formula & space group & system & method & remark & highest-frequency Γ mode without LO–TO splitting [1/cm] & experimental value \\
\hline
Na2H6GeO6 & R-3 & - & PBEsol & without LO-TO splitting & 3188 & - \\
YScAl2N4 & P4mm & - & MACE-MPA-0 (machine-learned potential) & without LO-TO splitting & 773 & - \\
SnPbS$_{2}$ & R$\bar{3}$m & - & LDA & without LO-TO splitting & 230 & - \\
Sn$_{3}$Ge$_{8}$Pb & P3m1 & - & GFN1-xTB (tight binding) & without LO-TO splitting & 238 & - \\
In$_{3}$Al$_{2}$P$_{3}$Sb$_{2}$ & R3m & under +2.25% shear between [11$\bar{2}$0] and [0001] & r2SCAN & without LO-TO splitting & 428 & - \\
ScCuSi & P6$_{3}$/mmc & +1.6% biaxial strain parallel to (0001), zero out-of-plane strain & r2SCAN & without LO-TO splitting & 337 & - \\
BaAgBi & P6$_{3}$/mmc & - & PET-OMat-S (machine-learned potential) & without LO-TO splitting & 115 & - \\
Zn$_{4}$SSe$_{3}$ & Cm & (001) in-plane biaxial strain of -1.5% & PBEsol & without LO-TO splitting & 311 & - \\
CaCuO$_{2}$ & P4/mmm & (100) in-plane biaxial strain of +3% & HSE06 & without LO-TO splitting & 654 & CaCuO2 (infinite-layer, P4/mmm): highest zone-centre phonon = 573 cm⁻¹ (film, 300 K, infrared reflectivity) \\
alpha-cobalt metal & P6$_{3}$/mmc & uniaxial strain ∥ [1$\bar{1}$00]: -2% & PBEsol & without LO-TO splitting & 266 & - \\
K$_{3}$ScCl$_{6}$ & R$\bar{3}$ & uniaxial strain ∥ [0001]: +2.4% & PBEsol & without LO-TO splitting & 283 & - \\
KLuO$_{2}$ & P6$_{3}$/mmc & under +6.75% shear between [1$\bar{1}$00] and [11$\bar{2}$0] & PBEsol & without LO-TO splitting & 501 & - \\
Ti$_{5}$Ta & P$\bar{1}$ & - & HSE06 & without LO-TO splitting & 254 & - \\
ZnAl$_{2}$SeTe$_{3}$ & P1 & uniaxial strain ∥ [001]: -2.25%, transverse dimensions constant & r2SCAN & without LO-TO splitting & 354 & - \\
Mg$_{2}$NBr & R3m & - & PBEsol & without LO-TO splitting & 437 & - \\
Cu$_{2}$CdSnSeTe$_{3}$ & Cm & uniaxial strain ∥ [010]: -3% & MACE-MPA-0 (machine-learned potential) & without LO-TO splitting & 186 & - \\
In$_{2}$Ga$_{3}$P$_{3}$As$_{2}$ & R3m & (11$\bar{2}$0) in-plane biaxial strain of +1% & r2SCAN & without LO-TO splitting & 360 & - \\
WPd$_{3}$ & I4/mmm & at 5 GPa & r2SCAN & without LO-TO splitting & 236 & - \\
Hf$_{2}$TaN & Cmmm & - & PBEsol & without LO-TO splitting & 673 & - \\
marcasite iron ditelluride & Pnnm & at 3 GPa & r2SCAN & without LO-TO splitting & 282 & - \\
TiPdGeSi & Pmn2$_{1}$ & - & HSE06 & without LO-TO splitting & 381 & - \\
antimonselite (diantimony triselenide) & - & uniaxial strain ∥ [001]: +2%, transverse dimensions constant & MACE-MPA-0+D3(BJ) (machine-learned potential) & without LO-TO splitting & 204 & unstrained Sb2Se3 (orthorhombic Pbnm, Pnma): highest zone-centre phonon = 213.3 cm⁻¹ (single crystal, Raman spectroscopy) \\
nine-layer rhombohedral barium ruthenium trioxide & - & under +1.8% shear between [1$\bar{1}$00] and [11$\bar{2}$0] & r2SCAN & without LO-TO splitting & 645 & unstrained BaRuO3 (9-layer polytype, R-3m): highest zone-centre phonon = 625 cm⁻¹ (single crystal, 300 K, Raman scattering) \\
HfNi$_{4}$Au & F$\bar{4}$3m & - & MACE-MPA-0 (machine-learned potential) & without LO-TO splitting & 314 & - \\
In2SeI4 & I4/mmm & - & rev-vdW-DF2 & without LO-TO splitting & 140 & - \\
ZrMoS$_{4}$ & Pm & - & HSE06+D3(BJ) & without LO-TO splitting & 418 & - \\
TaW2MoP4 & P-6m2 & - & PBEsol & without LO-TO splitting & 448 & - \\
InGaAl2P4 & P-4m2 & - & PET-OMAD-S (machine-learned potential) & without LO-TO splitting & 446 & - \\
CsPbCO$_{3}$F & P$\bar{6}$m2 & (0001) in-plane biaxial strain of +1% & HSE06 & without LO-TO splitting & 1461 & unstrained CsPbCO3F (P-6m2): highest zone-centre phonon = 1407 cm⁻¹ (vibrational spectroscopy) \\
CaMgZnAl & F-43m & at 3 GPa & r2SCAN & without LO-TO splitting & 281 & - \\
MnCo$_{4}$Ga$_{3}$ & R$\bar{3}$m & (0001) in-plane biaxial strain of -3.6% & r2SCAN & without LO-TO splitting & 319 & - \\
Al$_{7}$As$_{2}$Sb$_{5}$ & R3m & uniaxial strain ∥ [11$\bar{2}$0]: +2%, transverse dimensions constant & PET-OMAD-S (machine-learned potential) & without LO-TO splitting & 345 & - \\